Formula & Space group & Case & expt. & Functional & Remark & Result \\
\hline
InAlB2P4 & Pmm2 & - & - & PBEsol & - & average volume per atom 16.6 Å³ per atom \\
Ta$_2$W$_2$Ag & I4/mmm & - & - & LDA & - & electronic density of states near the Fermi level (within about 0.2 eV) 0.888 states/eV per atom \\
PtPd$_2$Li & P4/mmm & - & - & PET-MAD-S 1.6 (machine-learned potential) & - & lowest zone-center optical phonon frequency (negative if imaginary) 124.6 cm⁻¹ \\
HfS$_3$ (hafnium trisulfide) & P2$_1$/m & sheared by +5.4% between the [100] and [010] axes & unstrained HfS3 (monoclinic P2_1/m, P21/m): highest zone-centre phonon 524 cm⁻¹ (single crystal, 300 K, Raman) & rVV10 & without LO-TO splitting & ω$_{max}$(Γ) 491 cm⁻¹ \\